First-principles data

Crystal & Symmetry & Case & Functional & Remark & Result & lab value \\
\hline
TiNbRu₄Al₂ & R-3m, rhombohedral & (11-20)-oriented surface, 10.7 Å thick layer & r2SCAN meta-GGA & doubtful & density of states within about 0.2 eV of the Fermi energy 0.415 states/eV per atom & - \\
ScTlS2 & P63/mmc & - & PET-OMAD-S (machine-learned potential) & - & cell volume per atom 22.2 Å^3/atom & - \\
MoWN2 & P-6m2 & (11-20) surface, 7.1 Å film & r2SCAN meta-GGA & - & density of states within about 0.2 eV of the Fermi energy 0.531 states/eV per atom & - \\
ZrSnS₄ & P2/m, monoclinic & 2D form, 1 layer thick & revPBE & - & ionization energy 6.43 eV & - \\
MnI₂ & P-3m1, trigonal & 2D form, 3 ML & rev-vdW-DF2 & not the ground state & maximum site-projected spin moment 4.340 μB & - \\
ordered W₀.₅Mo₀.₅GeSi & P4mm, tetragonal & vanadium at the W position, substituted fraction x = 1/4 & DFT (PBE) & - & density of states within about 0.4 eV of the Fermi energy 0.228 states/eV per atom & - \\
AgCuF₄ & P2₁/c, monoclinic & 2D form, 1 layer thick & PBE+D2 & - & ionization energy 7.34 eV & - \\
In & - & film, in (111) orientation,, thickness of about 10 Å, with substitution of the outermost In by Sr & DFT (PBE) & - & work function Φ 2.44 eV & - \\
InS & P-6m2 & sheet, 3 layers & r2SCAN+D3(BJ) & - & E_vac − E_CBM 4.61 eV & - \\
C & R-3m, rhombohedral & 2D form, 3 ML & rev-vdW-DF2 & - & mean distance to the closest neighbouring atom 1.423 angstrom; thickness between the outermost atoms 6.875 angstrom; avg. interlayer spacing 3.437 angstrom & - \\
Sb₂Te₃ & R-3m, rhombohedral & 2D form, 3 ML & PBE+D3(BJ) & - & mean distance to the closest neighbouring atom 3.031 angstrom; thickness between the outermost atoms 27.27 angstrom; avg. interlayer spacing 9.956 angstrom & - \\
WSSe & P-3m1, trigonal & 2D form, 2 ML & HSE06 hybrid DFT & - & calculated band gap 1.63 eV & WSSe (P3m1): optical gap = 1.9 eV (film, 1 layer, 0 K, photoluminescence) \\
Ta₂W & Fmmm, orthorhombic & (100)-oriented surface, 9.7 Å thick layer & PET-OMat-S (machine-learned potential) & - & surface formation energy 2.98 J/m^2 & - \\
tetragonal SiS₂ & I-42d, tetragonal & (110)-oriented surface, 7.8 Å thick layer & DFT (PBEsol) & - & calculated minimum direct band gap 2.308 eV & - \\
GaS & R-3m, rhombohedral & 2D form, 3 ML & PBE0@PBE & - & calculated band gap 3.31 eV & GaS (3-layer polytype, R-3m): band gap = 2.55 eV (film, room-temperature photoluminescence) \\
ordered TaW₀.₅Mo₁.₅ & Amm2, orthorhombic & (010)-oriented surface, 6.9 Å thick layer & PET-MAD-S 1.6 (machine-learned potential) & - & surface formation energy 2.91 J/m^2 & - \\
Ni₂AuSn & Fm-3m, cubic & - & DFT (PBE) & - & lattice constant a 6.203 angstrom; D_calc 12.05 g cm⁻³; mean distance to the closest neighbouring atom 2.686 angstrom; shortest interatomic distance 2.686 angstrom & - \\
HfNbO₄ & P-4m2, tetragonal & La at the Hf position, substituted fraction x = 1/4 & DFT (PBEsol) & - & density of states within about 0.4 eV of the Fermi energy 0.224 states/eV per atom & - \\
NiAs-type PtBi & P63/mmc & (11-20) surface, 8.7 Å film & DFT (PBEsol) & - & work function Φ 4.32 eV & - \\
face-centered cubic Rh & - & (110)-oriented surface, 6.7 Å thick layer & DFT (PBE) & - & work function Φ 4.54 eV & work function = 4.86 eV (single crystal, (110) face, recommended value from a review of measurements) \\
ordered Ga₀.₇₅Al₀.₂₅P & P3m1, trigonal & neutral P vacancy (site 2 of 4), relative to the pure elements, supercell of 32 atoms & SevenNet-l3i5 (machine-learned potential) & - & energy of formation 2.68 eV & - \\
GaAlP2 & I-42d & neutral P-on-Ga antisite, 32-atom cell & DFT (PBEsol) & doubtful & total spin magnetic moment of the cell 0.215 μB; maximum site-projected spin moment 0.029 μB & - \\
CdZn2Te3 & I-4m2 & (100) surface, 6.6 Å film & DFT (PBEsol) & - & ionization energy 5.17 eV & - \\
ZnCr₂S₄ & I4₁/amd, tetragonal & In at the Zn position, substituted fraction x = 1/4 & vdW-DF-C09 & doubtful: it includes the strain energy of another functional's geometry & energy of substitution 0.81 eV & - \\